C5H8NO3PS in P21/c, at 4.5 GPa | r2SCAN+D3(BJ) | length of lattice vector a: 7.246 Å | cell length b: 10.26 Å | lattice constant c: 8.770 Å | crystal density: 1.969 g/cm³ | average nearest-neighbor distance: 1.153 Å | shortest O–neighbor distance in the first coordination shell: 1.013 Å
trigonal Mg₂Al₂Se₅ in No. 164, at 1 GPa | HSE06+D3 | length of lattice vector a: 3.839 Å | lattice constant c: 15.87 Å | crystal density: 4.079 g/cm³ | average nearest-neighbor distance: 2.441 Å | shortest Se–neighbor distance in the first coordination shell: 2.275 Å | maximum distance from Se to its first-shell neighbors: 2.717 Å; vs observed: Mg2Al2Se5 (P-3m1) at ambient pressure: a = 3.88 Å
rhombohedral ordered Cs₀.₅K₀.₅InF₃ in No. 146 | r2SCAN meta-GGA | length of lattice vector a: 6.623 Å | lattice constant c: 15.54 Å | crystal density: 4.352 g/cm³ | average nearest-neighbor distance: 2.292 Å | shortest F–neighbor distance in the first coordination shell: 2.089 Å | maximum distance from F to its first-shell neighbors: 2.104 Å
L12 FePt₃, at 10 GPa | r2SCAN meta-GGA (remark: not the ground state) | length of lattice vector a: 3.843 Å | crystal density: 18.76 g/cm³ | average nearest-neighbor distance: 2.717 Å | shortest Pt–neighbor distance in the first coordination shell: 2.717 Å | maximum distance from Pt to its first-shell neighbors: 2.717 Å | volume change: -3.632 %; vs observed: FePt3 (L1_2 cubic, Pm-3m) at ambient pressure: a = 3.86 Å; FePt3 (isoferroplatinum, Pm-3m) at ambient pressure: density 18.41 g/cm³ (calculated from X-ray cell)
cubic ErAuCu₄ in No. 216 | DFT (PBEsol) | length of lattice vector a: 7.004 Å | crystal density: 11.95 g/cm³ | average nearest-neighbor distance: 2.609 Å; vs observed: a = 7.079 Å (AuBe5 type, 298 K, annealed at 500 C, value read from a graph, X-ray powder diffraction)
hexagonal Eu₂Zn₆Ge₃ in No. 189 | PBE+U | length of lattice vector a: 7.752 Å | lattice constant c: 4.257 Å
monoclinic ordered TaTe₄I₀.₅Cl₀.₅ in No. 5 | rev-vdW-DF2 | length of lattice vector a: 8.915 Å | cell length b: 13.28 Å | lattice constant c: 6.699 Å | crystal density: 6.946 g/cm³ | average nearest-neighbor distance: 2.881 Å | angle β between the conventional lattice vectors a and c: 111.4 °
V3Al in Pm-3n | r2SCAN meta-GGA | length of lattice vector a: 4.786 Å | crystal density: 5.447 g/cm³; vs observed: a = 4.829 Å (A15)
Ce2AsCl2I in P4mm, +1% uniaxial strain along [001] | DFT (PBEsol) | length of lattice vector a: 4.333 Å | lattice constant c: 7.971 Å | crystal density: 6.136 g/cm³ | average nearest-neighbor distance: 2.979 Å | shortest Cl–neighbor distance in the first coordination shell: 2.911 Å | maximum distance from Cl to its first-shell neighbors: 3.064 Å
hexagonal CsLuTe₂ in No. 194 | HSE06 hybrid DFT | length of lattice vector a: 4.474 Å | lattice constant c: 17.72 Å | crystal density: 6.085 g/cm³ | average nearest-neighbor distance: 3.250 Å
trigonal TiZrTaSe₆ in No. 156 | r2SCAN+rVV10 | length of lattice vector a: 3.609 Å | lattice constant c: 18.48 Å | crystal density: 6.321 g/cm³ | average nearest-neighbor distance: 2.612 Å | shortest Ta–neighbor distance in the first coordination shell: 2.616 Å | maximum distance from Ta to its first-shell neighbors: 2.617 Å
orthorhombic MoRu₅ in No. 65, at 1.5 GPa | r2SCAN meta-GGA | length of lattice vector a: 3.806 Å | cell length b: 11.49 Å | lattice constant c: 3.804 Å | crystal density: 12.00 g/cm³ | average nearest-neighbor distance: 2.672 Å | shortest Ru–neighbor distance in the first coordination shell: 2.660 Å
monoclinic C₈H₄Br₂O₂ in No. 15 | r2SCAN+D3(BJ) | length of lattice vector a: 17.16 Å | cell length b: 3.844 Å | lattice constant c: 13.85 Å | crystal density: 2.345 g/cm³ | average nearest-neighbor distance: 1.282 Å | angle β between the conventional lattice vectors a and c: 115.2 °; vs observed: a = 17.33, b = 3.9, c = 13.887 Å (single crystal, 200 K, single-crystal X-ray diffraction, on the paper's own axes)
orthorhombic Nb₄WCr₃N₄ in No. 38 | r2SCAN meta-GGA | length of lattice vector a: 3.034 Å | cell length b: 6.060 Å | lattice constant c: 14.95 Å | crystal density: 9.273 g/cm³ | average nearest-neighbor distance: 2.094 Å | shortest N–neighbor distance in the first coordination shell: 2.029 Å
monoclinic Co₄Pd₃ in No. 12, in the ferromagnetic phase | DFT (PBEsol) | length of lattice vector a: 11.01 Å | cell length b: 2.624 Å | lattice constant c: 6.358 Å | crystal density: 10.63 g/cm³ | average nearest-neighbor distance: 2.458 Å | angle β between the conventional lattice vectors a and c: 109.3 °
Pb3Sn2SeTe4 in Imm2 | r2SCAN meta-GGA | length of lattice vector a: 4.517 Å | cell length b: 6.403 Å | lattice constant c: 22.84 Å | crystal density: 7.283 g/cm³ | average nearest-neighbor distance: 3.095 Å
TiMnIrRu in F-43m | r2SCAN meta-GGA | length of lattice vector a: 6.104 Å | crystal density: 11.57 g/cm³ | average nearest-neighbor distance: 2.643 Å
BaCu3O4 in Cmmm, -1.5% uniaxial strain along [100] | r2SCAN meta-GGA | length of lattice vector a: 5.435 Å; vs observed: BaCu3O4 (Cmmm): a = 5.54, b = 10.97, c = 3.94 Å (diffraction, on the paper's own axes)
CaAgBi in P63mc | r2SCAN meta-GGA | length of lattice vector a: 4.849 Å | lattice constant c: 7.839 Å | crystal density: 7.426 g/cm³ | average nearest-neighbor distance: 2.989 Å | shortest Bi–neighbor distance in the first coordination shell: 2.912 Å | maximum distance from Bi to its first-shell neighbors: 3.577 Å; vs observed: a = 4.802, c = 7.826 Å (powder XRD)
monoclinic SbAsTe₃ in No. 12 | r2SCAN+D3(BJ) | length of lattice vector a: 14.71 Å | cell length b: 4.149 Å | lattice constant c: 10.31 Å | crystal density: 6.158 g/cm³ | average nearest-neighbor distance: 2.810 Å | angle β between the conventional lattice vectors a and c: 96.78 °
B-tantala in No. 15, biaxial ε_∥ = +1%, (100) plane | HSE06 hybrid DFT | length of lattice vector a: 12.75 Å | cell length b: 4.922 Å | lattice constant c: 5.595 Å | crystal density: 8.592 g/cm³ | average nearest-neighbor distance: 1.888 Å | shortest O–neighbor distance in the first coordination shell: 1.830 Å; vs observed: Ta2O5 (C2/c): a = 12.785, b = 4.854, c = 5.528 Å (X-ray powder diffraction, on the paper's own axes); unstrained Ta2O5 (phase not stated): density 8.2 g/cm³ (given as specific gravity)
Sr2Pd3CuBi4 in P-4m2 | r2SCAN meta-GGA | length of lattice vector a: 4.781 Å | lattice constant c: 11.11 Å | crystal density: 9.114 g/cm³ | average nearest-neighbor distance: 2.906 Å | shortest Pd–neighbor distance in the first coordination shell: 2.713 Å | maximum distance from Pd to its first-shell neighbors: 2.800 Å
monoclinic C₆H₆Se₄ in No. 4, at 0.5 GPa | HSE06+D3 | length of lattice vector a: 6.439 Å | cell length b: 9.458 Å | lattice constant c: 7.494 Å | crystal density: 2.922 g/cm³ | average nearest-neighbor distance: 1.335 Å | shortest H–neighbor distance in the first coordination shell: 1.084 Å
VHfS4 in I-4, no spin | DFT (PBEsol) | length of lattice vector a: 5.315 Å | lattice constant c: 9.947 Å | crystal density: 4.227 g/cm³ | average nearest-neighbor distance: 2.218 Å